Calculated properties

K2H4CoTe2O10 [P-1, No. 2] by N12 => theoretical band gap 0.6 eV
Ag2Au2Sn [P3m1, No. 156] by r²SCAN => volume 21 Å³ per atom
Hf3TaSe8 [R-3m] by r²SCAN => density of states within about 0.4 eV of the Fermi level 0.288 states/eV per atom
BaHfBi2O8 [C2/m, No. 12] by MACE-MPA-0 (machine-learned potential) => lowest optical phonon at the zone centre (negative if imaginary) 43.79 cm⁻¹
RbAlP [C2/m, No. 12], +1.6% uniaxial strain along [010] by r²SCAN => volume 26 Å³ per atom
FeCoPtNi [Pmmm, No. 47] by LDA => net moment 1.4 μB per atom [experimental value: Fe0.25Co0.25Ni0.25Pt0.25 (alloy, Fm-3m): saturation moment per atom 1.464 μB (magnetization isotherm at 50 K)]
CdIrF6 [R-3], on the lattice of HgIrF6 by r²SCAN => bulk modulus 24 GPa
Sc2NiAg [P4/mmm, No. 123] by SevenNet-0 (machine-learned potential) => volume 18 Å³ per atom
Ni2AuAgPb4 [P2/m, No. 10], on the lattice of Ni2AuAgSn4 by r²SCAN => bulk modulus 130 GPa
bismuth niobate (BiNbO4) [I4_1/amd, No. 141] by LAK => volume 16 Å³ per atom [experimental value: BiNbO4 (P-1): volume 13.55 Å³/atom (diffraction)]
CsRbP2O5 [P1, No. 1] by PBEsol (remark: doubtful) => hole mass (harmonic mean over directions) 5.906 m_e
MgCo2Sn [P4/mmm, No. 123] by r²SCAN => bulk modulus 145 GPa